Crystal; Space group; System; measured; Method; Volume per atom [Å^3/atom]
palladium boride Pd₂B; I4/mcm; -; Pd2B (Pnnm): volume = 12.47 Å³/atom (diffraction); PET-OMat-S (machine-learned potential); 12
Ni-Ag-Cu compound NiAgCu₂; P2; (001) biaxial strain, ε = +3%; -; SevenNet-0 (machine-learned potential); 14
vanadium chromium silicide VCr₃Si₄; R3; (0001) biaxial strain, ε = +2.4%; -; DFT (PBEsol); 12
Sc2TeSe; P3m1; -1.5% uniaxial strain along [1-100]; -; PBE+D3(BJ); 24